Computed values

When a film of orthorhombic ditungsten carbide (101) on indium monoselenide (0001) (P63/mmc) is calculated with r2SCAN+rVV10, the closest atomic contact across the interface is 2.56 Å and the interface dipole barrier is -0.648 eV. When I-43m Li3NbO4(110) on F-43m InP(110) is calculated with r2SCAN+rVV10, the ideal work of separation is 0.554 J m-2, the closest atomic contact across the interface is 2.23 Å and the interface dipole barrier is -1.01 eV. When the (112) Pd2SrSi2 surface [I4/mmm, #139] is calculated with r2SCAN, the surface energy σ is 1.0 J m-2. When a film of tetragonal Ba2HfS4(001) on cubic magnesium sulfide (100) is calculated with r2SCAN+rVV10, the ideal work of separation is 0.428 J m-2, the closest atomic contact across the interface is 2.73 Å and the interface dipole barrier is -0.936 eV. When a film of β-YSF(10-10) on rhombohedral barium titanate (11-20) is calculated with r2SCAN+rVV10, the ideal work of separation is 1.18 J m-2, the closest atomic contact across the interface is 1.92 Å and the interface dipole barrier is 1.68 eV. We ran a dielectric-dependent hybrid + SOC on the junction between silver niobate and lead titanate, coherently strained to (001)-oriented AgNbO3 and found that its VBO (first layer − the second layer) is -0.256 eV, its theoretical Eg(first layer) is 2.26 eV and its theoretical Eg(second layer) is 2.46 eV. When ZrYN2 [R-3m, #166] is calculated with r2SCAN, the work of adhesion Wad on Cu(111) (r2SCAN) is 1.54 J m-2, the interface energy γ_int with the (111) face of copper from r²SCAN is 1.42 J m-2 and the ratio of work of adhesion to work of cohesion for the interface with Cu(111) (DFT-r2SCAN) is 0.49. We ran HSE06 with r2SCAN's spin-orbit shift on 1L-bismuth oxychloride/1L-tin selenide (remark: unreliable, as it has next to no gap) and found that its theoretical Eg(bottom layer) is 1.51 eV and its theoretical Eg(top layer) is 3.51 eV. We ran r2SCAN on FeGe [P4/mmm] and found that its theoretical Eg is 0.0 eV. When FeGe (hexagonal kagome (CoSn type), P6/mmm) is measured, the band gap is 0 eV (metallic, no gap). We ran r2SCAN+rVV10 on a film of α-Pt2Si(100) on trigonal IrGe4(10-10) and found that its ideal work of separation is 2.62 J m-2, its closest atomic contact across the interface is 2.43 Å and its contact potential difference Φ(film) − Φ(substrate) is 0.635 eV. We ran r2SCAN+rVV10 with HSE06 band edges on orthorhombic La4O4Se3(110) covered by orthorhombic Ti3B4(001) (remark: this method failed a lab check: a barrier's change between two metals on one substrate) and found that its electron Schottky barrier is 0.203 eV and its hole Schottky barrier is 2.03 eV. When VPa2S6 [C2/m, #12] is calculated with r2SCAN+rVV10, the atomic volume is 20 Å³ per atom.